{"formula": "rhombohedral Y2Co3Al", "sg": "R-3m, #166", "xc": "r²SCAN", "bulk modulus K [GPa]": 95}
{"formula": "orthorhombic Be4NiO5", "sg": "Pmn21, #31", "xc": "r²SCAN", "bulk modulus K [GPa]": 212}
{"formula": "tetragonal HgCdGeSiP4", "sg": "I-4, #82", "xc": "r2SCAN+rVV10", "bulk modulus K [GPa]": 82}
{"formula": "cubic In4Bi3Sb", "sg": "P-43m, #215", "xc": "r2SCAN+rVV10", "bulk modulus K [GPa]": 40}
{"formula": "cubic ScCoNiSn", "sg": "F-43m, #216", "xc": "PBEsol", "bulk modulus K [GPa]": 144}
{"formula": "orthorhombic Li5CoO4", "sg": "Aea2, #41", "xc": "r2SCAN+U", "bulk modulus K [GPa]": 87}
{"formula": "cubic WCrTc2", "sg": "Fm-3m, #225", "xc": "r²SCAN", "bulk modulus K [GPa]": 269}
{"formula": "triclinic NiMoO3", "sg": "P-1, #2", "xc": "r2SCAN+U", "bulk modulus K [GPa]": 183}
{"formula": "Co7Pt", "sg": "Fm-3m", "xc": "r²SCAN", "bulk modulus K [GPa]": 209}
{"formula": "zincblende BeSe", "sg": "F-43m, #216", "xc": "r²SCAN", "bulk modulus K [GPa]": 80, "expt.": "bulk modulus = 92.2 GPa"}
{"formula": "rhombohedral B3AsO6", "sg": "R3, #146", "xc": "r2SCAN+rVV10", "bulk modulus K [GPa]": 35}
{"formula": "tetragonal SrSeS2", "sg": "P-421m, #113", "xc": "r2SCAN+rVV10", "bulk modulus K [GPa]": 46}
{"formula": "orthorhombic AgNiF3", "sg": "Pnma, #62", "xc": "r2SCAN+U", "bulk modulus K [GPa]": 103}
{"formula": "monoclinic Y2VO5", "sg": "C2/c, #15", "xc": "r2SCAN+U", "bulk modulus K [GPa]": 96}
{"formula": "W7Mo", "sg": "R-3m", "xc": "r²SCAN", "bulk modulus K [GPa]": 314}
{"formula": "orthorhombic NaNiO2", "sg": "Pna21, #33", "xc": "r2SCAN+U", "bulk modulus K [GPa]": 77, "expt.": "NaNiO2 (monoclinic Jahn-Teller distorted layered, C2/m): bulk modulus = 119.6 GPa (290 K, high-pressure neutron powder diffraction)"}
{"formula": "hexagonal ZrCoGe", "sg": "P-62m, #189", "xc": "r²SCAN", "bulk modulus K [GPa]": 150}
{"formula": "orthorhombic MgVSiO4", "sg": "Imma, #74", "xc": "r2SCAN+U", "bulk modulus K [GPa]": 179}
{"formula": "hexagonal FeInO3", "sg": "P63/mmc, #194", "xc": "r2SCAN+U", "bulk modulus K [GPa]": 188}
{"formula": "trigonal CaZnMnN2", "sg": "P3m1, #156", "xc": "r²SCAN", "bulk modulus K [GPa]": 127}
{"formula": "tetragonal Sr8Ti7VN16", "sg": "P4mm, #99", "xc": "r²SCAN", "bulk modulus K [GPa]": 131}
{"formula": "VSiO3", "sg": "Cmcm", "xc": "r2SCAN+U", "bulk modulus K [GPa]": 204}
{"formula": "orthorhombic NaCr3Se5", "sg": "Cmcm, #63", "xc": "r²SCAN", "bulk modulus K [GPa]": 62}
{"formula": "monoclinic K3Mn5Al2Ge2O18", "sg": "C2/m, #12", "xc": "r2SCAN+rVV10", "bulk modulus K [GPa]": 114}